Simulation summary

We ran PBE on Sc₂In₂AlN₅ (I4mm) (remark: doubtful: the gap is so narrow that the bands may be inverted) and found that its hole mass (harmonic mean over directions) is 0.639 m_e.

We ran r2SCAN+rVV10 on Mo₆CoAg (Pm-3) (biaxially strained by +1.6% in the (001) plane) and found that its calculated band gap is 0.00 eV.

We ran AM05 on Hf₂N (dihafnium nitride) (P4₂/mnm) (biaxially strained by +1.2% in the (001) plane) and found that its density of states within about 0.2 eV of the Fermi level is 0.420 states/eV per atom.

We ran HSE06@PBE on InGa₂P₃ (I-4m2) (strained +6.75% in shear between [100] and [001]) and found that its calculated band gap is 1.57 eV.

When FeNi₂ (Fd-3m) is calculated with MACE-MPA-0 (machine-learned potential), the energy relative to the Cmmm structure is 177.3 meV/atom.

When In₃AlP₂As₂ (Cm) is calculated with HSE06@PBE, the calculated band gap is 1.32 eV.

When FeHf₂NbO₈ (Cmm2) is calculated with PBEsol, the formation energy is -2.83 eV/atom.

When Sc₂GaB₃N₆ (Cm) is calculated with optB88-vdW, the formation energy is -1.00 eV/atom.

When Ag5CuSn2 (Pmm2) is calculated with optB88-vdW (remark: doubtful: it includes the strain energy of another functional's geometry), the formation energy is 0.02 eV/atom.

When TaTi₄C₅ (R-3m) (biaxially strained by -1.5% in the (0001) plane) is calculated with PBEsol, the density of states within about 0.2 eV of the Fermi level is 0.223 states/eV per atom, the energy relative to the unstrained cell is 8.954 meV/atom and the mean in-plane stress, positive in tension is -9.515 GPa.

When Ag₃Sn (Pm-3m) is calculated with PBEsol, the volume is 18.2 Å³/atom. Experiment gives Ag3Sn (Pmmn) a volume of 18.49 Å³/atom (diffraction).

We ran PBEsol on Ga8P5N2Sb (R3m) and found that its volume is 18.8 Å³/atom.

We ran r2SCAN on CoPb₃S₄ (Cmmm) (remark: not the ground state) and found that its magnetic moment is 0.37 μB/atom.

When Ba₂ZrSnO₆ (P4/mmm) ((001) biaxial strain, ε_∥ = +2.4%, ε_⊥ = 0) is calculated with PBEsol, the static dielectric constant is 52.2.

When TiWO5 (Pmn21) (+1% biaxial strain in the (010) plane) is calculated with PBEsol, the volume is 13.2 Å³/atom.

We ran LDA on a sheet of VS2 (on the lattice of TaS2) and found that its work function is 5.87 eV.

When Cd₅MgS₅Se (P31m) is calculated with PBEsol+D3(BJ), the electron effective mass is 0.13 m_e.

When Ti₂Sn (P6₃/mmc) (biaxially strained by -0.5% in the (0001) plane) is calculated with PBEsol, the lattice constant a is 4.668 Å, the lattice constant c is 5.576 Å, the density is 6.769 g/cm³, the mean distance to the nearest neighbour is 2.726 Å, the shortest distance from Ti to its first shell of neighbours is 2.695 Å and the longest distance from Ti to its first shell of neighbours is 3.034 Å. In experiments on unstrained Ti2Sn (P63/mmc), a = 4.653, c = 5.7 Å (diffraction).

When Y3InN4 (Cmmm) is calculated with PET-OMat-S+D3(BJ) (machine-learned potential), the formation energy is -1.42 eV/atom.

We ran LDA on In₂Te₅ (diindium pentatelluride) (I4/m) (uniaxial strain ∥ [001]: +0.75%) and found that its volume is 33.0 Å³/atom. Experimentally, unstrained In2Te5 (C2/c) has a volume of 35.19 Å³/atom (diffraction).

When PtBrCl (Cc) is calculated with rev-vdW-DF2, the mean distance from the Pt site to its 4 nearest neighbours is 2.391 Å.

We ran PET-OMat-S (machine-learned potential) on Co₂Ni₂Al₃ (R-3m) and found that its shear modulus (Hill average) is 62.89 GPa, its Young's modulus (Hill average) is 164.0 GPa, its elastic constant C11 is 210.2 GPa, its elastic constant C12 is 113.9 GPa, its elastic constant C13 is 73.73 GPa and its elastic constant C33 is 315.7 GPa.

We ran HSE06 on a sheet of TiSSe (on the lattice of SnSSe) and found that its calculated smallest direct gap is 1.072 eV.

We ran LDA on Cd8Se3Te5 (Pm) (-3.6% uniaxial strain along [010]) and found that its energy relative to the unstrained cell is 5.980 meV/atom and its uniaxial stress, positive in tension is -1.630 GPa.

We ran r2SCAN+rVV10 on Ge₄SSe₃ (Cm) and found that its density is 5.064 g/cm³, its mean distance to the nearest neighbour is 2.491 Å, its lattice constant a is 8.979 Å, its lattice constant b is 7.518 Å, its lattice constant c is 11.76 Å and its β of the conventional cell is 112.4 °.

When Ga₄As₃Sb (Amm2) is calculated with PBEsol, the bulk modulus is 64 GPa.

We ran PBEsol on dolomite-type BaB2TiO6 (R-3) (+3% uniaxial strain along [0001], other dimensions held) and found that its energy relative to the unstrained cell is 2.235 meV/atom and its uniaxial stress, positive in tension is 2.450 GPa.

We ran optB88-vdW on Co3NiSi8 (Cmmm) (at 5 GPa) and found that its volume is 12.6 Å³/atom.

We ran PBE on MgZnSSe (P3m1) (biaxially strained by +1.5% in the (0001) plane) and found that its volume is 23.8 Å³/atom.

We ran r2SCAN on MgZnO₂ (P3m1) (under 5 GPa) and found that its static dielectric constant is 6.8.

We ran PBE on TiTa (Cmmm) (biaxially strained by -1% in the (010) plane) and found that its lattice constant a is 3.253 Å, its lattice constant b is 4.692 Å, its lattice constant c is 4.590 Å, its density is 10.85 g/cm³, its mean distance to the nearest neighbour is 2.813 Å and its shortest distance from Ti to its first shell of neighbours is 2.813 Å.

We ran PBE on Sc2GeSiO7 (Cm) and found that its lattice constant a is 6.569 Å, its lattice constant b is 8.702 Å, its lattice constant c is 4.863 Å, its density is 3.707 g/cm³, its mean distance to the nearest neighbour is 1.764 Å and its β of the conventional cell is 102.8 °.